Computed values

At the DFT (r2SCAN) level, monoclinic GaInN₃Y in C2/m, no. 12 (lattice parameters set to YInAlN₃ values) shows a harmonic average of the effective mass of holes over crystal directions of 0.659 m_e.
According to DFT (PBEsol), rhombohedral FeO₃V in R3c, no. 161 ((0001) biaxial strain, ε = -3%) (remark: doubtful) has a total magnetic moment per atom of 0.3 μB per atom. In the lab, unstrained FeO3V (phase not stated) shows a saturation moment per atom of 0.03 μB (4.2 K, at 11 kG, weak net moment, vibrating coil magnetometer).
According to SevenNet-0 (machine-learned potential), trigonal Hg₃SSeTe in P3m1, no. 156 has a softest optical mode frequency at q = 0 (negative if unstable) of 16.58 cm-1.
At the DFT (PBEsol) level, Hf2N2O in Cm shows a harmonic average of the effective mass of holes over crystal directions of 1.257 m_e.
At the DFT (PBEsol) level, orthorhombic O₆Pb₂RuTa in Pmm2, no. 25 shows a formation energy of -1.7 eV atom⁻¹.
At the MACE-MPA-0 (machine-learned potential) level, cubic Na₃P in Fm3̄m, no. 225 shows a softest optical mode frequency at q = 0 (negative if unstable) of 99.51 cm-1.
At the rigid-ion Morse (force field) level, CrVO4-type O₄SiTi shows a ΔE relative to F4̄3m of 30.59 meV per atom.
According to DFT-LDA, GaB2N2P in P3m1 (at 15 GPa) has a lattice constant a of 2.913 Å, a unit-cell parameter c of 7.272 Å, a crystal density of 4.670 g/cm^3, a ⟨d_NN⟩ of 1.616 Å, a shortest P–neighbor distance in the first coordination shell of 1.842 Å and a longest P–X distance (X = first-shell neighbor) of 1.842 Å.
According to MACE-MPA-0 (machine-learned potential), tetragonal O₆RuSnSr₂ in I4/m, no. 87 (uniaxial [001] strain of +1%) has a V/N of 13 Å^3/atom.
According to WC, C14 Fe₂Sc (spin-polarized, FM) has a density of states within about 0.4 eV of the Fermi energy of 0.973 states/eV per atom, a spin polarisation near the Fermi level of 1.97 % and a highest spin magnetic moment among all atomic sites of 1.428 Bohr magnetons.
At the MACE-MPA-0+D3(BJ) (machine-learned potential) level, sillimanite (Al₂O₅Si) shows a formation energy of -3.2 eV atom⁻¹. Measurements on Al2O5Si (Pnma) find a formation enthalpy of -2586.1 kJ/mol, or -3.3504 eV/atom (sillimanite, 298.15 K).
At the DFT (PBE) level, trigonal CoK₂NiO₄ in P3̄m1, no. 164 shows a crystal density of 4.613 g/cm^3, a ⟨d_NN⟩ of 2.156 Å, a lattice constant a of 3.047 Å, a unit-cell parameter c of 11.63 Å and a K-site bond length averaged over the 6 nearest neighbours of 2.636 Å.
According to MACE-MPA-0 (machine-learned potential), rhombohedral ordered In₀.₅Al₀.₅Bi in R3̄m, no. 166 (remark: without LO-TO splitting) has an ω_max(Γ) of 174 cm-1.
According to WC, isoferroplatinum (FePt₃) (remark: not the ground state) has a V/N of 14 Å^3/atom. In experiments on it, the volume is 14.42 Å³/atom (diffraction).
At the DFT (PBEsol) level, a sheet of Mo2SSe3 (+0.75% biaxial strain in its plane) shows a harmonic average of the effective mass of holes over crystal directions of 0.624 m_e, a strain-induced change in total energy of 1.337 meV per atom and an avg. in-plane σ_2D (tension > 0) of 1.097 N/m.
At the EAM (force field) level, Pt2NiCu in P-6m2 shows a C44 of 34.94 GPa, a ν_H of 0.393, a polycrystalline P-wave velocity of 3.848 km s⁻¹, a polycrystalline transverse sound velocity of 1.614 km s⁻¹ and a θ_D from the mean sound velocity of 233.4 K.
According to rev-vdW-DF2, orthorhombic GeS in Pnma, no. 62 (+2% uniaxial deformation along [010], cell otherwise fixed) has a strain-induced change in total energy of 2.136 meV per atom and a tension-positive uniaxial stress of 1.784 GPa.
According to PET-OMat-S (machine-learned potential), hexagonal Fe₄NbSc in P6̄m2, no. 187 (under 7.5 GPa) has a V/N of 13 Å^3/atom.
According to DFT (PBE), SiSbAsO7 in P63 (+1.6% biaxial strain in the (11-20) plane) has a lattice constant a of 5.073 Å, a unit-cell parameter c of 13.38 Å, a crystal density of 3.799 g/cm^3, a ⟨d_NN⟩ of 1.766 Å, a shortest Si–neighbor distance in the first coordination shell of 1.782 Å and a longest Si–X distance (X = first-shell neighbor) of 1.840 Å.
At the DFT (PBE) level, a 2D sheet of MoSe₆Te₂W₃ (in-plane uniaxial ε = +2%, ⊥ shortest lattice translation) shows a strain-induced change in total energy of 4.116 meV per atom and a uniaxial stress (tension positive) of 1.956 N/m.
At the RPBE level, orthorhombic ordered Hf₀.₂₅Zr₀.₇₅O₂ in Pmm2, no. 25 (uniaxial [010] strain of -0.8%) shows a computed E_gap of 4.1 eV.
According to TPSS, orthorhombic ordered AlP₀.₂₅As₀.₇₅ in Pmm2, no. 25 has an average electron effective mass of 0.30 m_e.
According to HSE06@PBE, monoclinic BrCs₃I₂ in C2/m, no. 12 ((010) biaxial strain, ε = +1%) has a computed E_gap of 4.9 eV.
According to rSCAN, trigonal Co₂GeNi₆Si₃ in P3m1, no. 156 has a density of states within about 0.4 eV of the Fermi energy of 0.610 states/eV per atom.